DFT results

Sc2Ge2Se7 (space group C2/m) by MACE-MPA-0 (machine-learned potential) => volume per atom 28.4 Å³ per atom
Ni9InSn2 (space group P-6m2) by PET-OMat-S (machine-learned potential) => B0 121 GPa
KOsF6 (space group R-3) by DFT (LDA) => volume per atom 13.2 Å³ per atom [lab value: volume = 15.14 Å³/atom (diffraction)]
B2Al4P3Sb3 (space group P-4m2) by DFT-HSE06 => computed Eg 0.35 eV
ZrTaMo4 (space group Cmmm) by DFT-HSE06 => computed Eg 0.00 eV
CaNi5 (space group P6/mmm) by DFT-PBEsol => volume per atom 13.2 Å³ per atom
CrZrTaC3 (space group Imm2) by mBEEF => density of states within about 0.2 eV of the Fermi energy 0.230 states/eV per atom, spin polarisation in the vicinity of the Fermi level 33.83 %, max. atomic spin moment ms 2.662 μ_B
YWN3 (space group R3c) by RPA@r2SCAN => formation energy -1.02 eV/atom
Hf5Mn4Cu (space group P4/mmm), +1.2% uniaxial strain parallel to [110] by DFT-PBEsol => cell length a 3.141 Å, unit-cell edge length c 15.74 Å, crystal density 12.57 g/cm^3, ⟨dNN⟩ 2.684 Å, shortest center-to-vertex distance in the Mn coordination polyhedron 2.643 Å, longest Mn–neighbour distance in the first coordination sphere 2.748 Å
CdCN2 (space group P63/mmc) by DFT-r2SCAN => computed Eg^dir 2.579 eV
MgZn5Se6 (space group R32) by MACE-MPA-0 (machine-learned potential) => volume per atom 24.2 Å³ per atom
Ti2Ru7 (space group Fmmm) by DFT-PBEsol => volume per atom 14.3 Å³ per atom
TiMo2Si3C6 (space group P3m1) by PET-OMat-S (machine-learned potential) => formation energy 0.04 eV/atom
rock salt HgS by DFT-PBEsol => density of states within about 0.2 eV of the Fermi energy 0.464 states/eV per atom, average electron speed at the Fermi level 6.024 10⁵ m/s, ΔE relative to P3m1 115.9 meV per atom
Ni3Si4 (space group C2/m), +2.4% biaxial strain in the (010) plane by DFT-r2SCAN => longest Ni–neighbour distance in the first coordination sphere 2.549 Å, lattice strain perpendicular to the (010) planes -2.187 %
Li2SnF6 (space group P-31m) by DFT-PBEsol => B0 62 GPa
LaY2O4 (space group Cmcm), cell parameters taken from LaSc2O4 by DFT-HSE06 => density of states within about 0.4 eV of the Fermi energy 0.107 states/eV per atom
Cu3In2Sb (space group P4/mmm) by OFR2 => density of states within about 0.2 eV of the Fermi energy 0.357 states/eV per atom
SrCaZrVO6 (space group F-43m) by DFT (LDA) (remark: doubtful: it includes the strain energy of another functional's geometry) => formation energy -3.35 eV/atom
TaPtCoZn (space group F-43m) by MN12-SX (remark: not the ground state) => computed Eg 0.00 eV
PbBi2HfO6 (space group R3), cell parameters taken from CaBi2HfO6 by DFT-HSE06 => computed Eg 3.21 eV
TiVO4 (space group I4_1md) by DFT-PBEsol => computed Eg 0.00 eV
CrPt5 (space group P4/mmm) by DFT-r2SCAN (remark: doubtful) => volume per atom 15.1 Å³ per atom
TaCoSi (space group P-42m) by PET-OMat-S (machine-learned potential) => formation energy -0.30 eV/atom
Hf3GaC (space group Pm-3m) by PET-OMat-S (machine-learned potential) => volume per atom 17.6 Å³ per atom
YTaN2 (space group P3m1), P3m1 ordering, 12% unlike pairs by DFT-r2SCAN => crystal density 10.02 g/cm^3, ⟨dNN⟩ 2.274 Å, cell length a 3.227 Å, unit-cell edge length c 21.91 Å
Li4ZrS4 (space group I-42m) by SevenNet-0 (machine-learned potential) => GH 12.48 GPa, polycrystalline Young's modulus (Hill) 31.83 GPa, C11 57.86 GPa, C12 13.86 GPa, C13 15.23 GPa, C33 24.82 GPa
UFeS3 (space group Cmcm), +1.6% uniaxial strain parallel to [001] by DFT-PBEsol => longest Fe–neighbour distance in the first coordination sphere 2.287 Å, average strain perpendicular to the loading direction -0.728 %
Al3GaS4F4 (space group P3m1) by SevenNet-0+D3(BJ) (machine-learned potential) => B0 29 GPa
Bi3GaS3Te3 (space group Pm), under biaxial strain of +2.4% in the (001) plane by r2SCAN+rVV10 => median of the energy distribution of optical transitions 3.039 eV, elastic strain energy 6.678 meV per atom, mean biaxial stress (tension positive) 1.502 GPa
AlN (space group F-43m), sheared by +4.5% between the [110] and [001] axes by r2SCAN+D3(BJ) => computed Eg^dir 4.729 eV [lab value: AlN (F-43m): smallest direct gap = 5.93 eV (film, spectroscopic ellipsometry)]
TaSiGe (space group P3_112) by DFT-r2SCAN => volume per atom 15.2 Å³ per atom